Within r2SCAN, IrPd$_{3}$Ge$_{2}$ (Ibam) is found to have an enthalpy of formation of -0.38 eV/atom. CaCrIrO$_{6}$ (P-31c) was studied in r2SCAN, where its enthalpy of formation equals -1.82 eV/atom. Ca$_{3}$RuC$_{4}$ (C2/m) was studied in r2SCAN, where its enthalpy of formation equals -0.17 eV/atom. PtHg$_{2}$ (P4/mmm) was studied in r2SCAN, where its enthalpy of formation equals -0.11 eV/atom. As measured, it has a formation enthalpy of -44.4 kJ/mol (quoted). Tl$_{2}$PoCl$_{6}$ (P2$_{1}$/c) was studied in r2SCAN+rVV10, where its enthalpy of formation equals -1.12 eV/atom. Zr$_{5}$Pt$_{3}$ (P6$_{3}$/mcm) was studied in r2SCAN, where its enthalpy of formation equals -0.90 eV/atom. Within r2SCAN, Eu$_{5}$O$_{4}$(SeO$_{3}$)$_{2}$I$_{3}$ (C2/m) is found to have an enthalpy of formation of -2.23 eV/atom. Within r2SCAN, MgNi6Al8 (R-3) is found to have an enthalpy of formation of -0.56 eV/atom. Within r2SCAN+rVV10, Cs2NaLi3Sb2 (Pm) is found to have an enthalpy of formation of -0.65 eV/atom. YSc$_{2}$Pt$_{3}$ (P4/mmm) was studied in r2SCAN, where its enthalpy of formation equals -1.29 eV/atom. Within r2SCAN+rVV10, C$_{11}$H$_{20}$N$_{2}$O$_{2}$ (Pc) is found to have an enthalpy of formation of -0.29 eV/atom. Within r2SCAN, Zr3Zn2Al (P4/mmm) is found to have an enthalpy of formation of -0.35 eV/atom. Al(OH)2Cl·2H2O (C2/c) was studied in r2SCAN+rVV10, where its enthalpy of formation equals -1.54 eV/atom. Within r2SCAN, Zr$_{10}$WSb$_{5}$ (I422) is found to have an enthalpy of formation of -0.66 eV/atom. Ta$_{4}$GeC$_{2}$Sb (P-6m2) was studied in r2SCAN, where its enthalpy of formation equals -0.43 eV/atom. Ca$_{2}$HfTiN$_{4}$ (P2/m) was studied in r2SCAN, where its enthalpy of formation equals -1.69 eV/atom.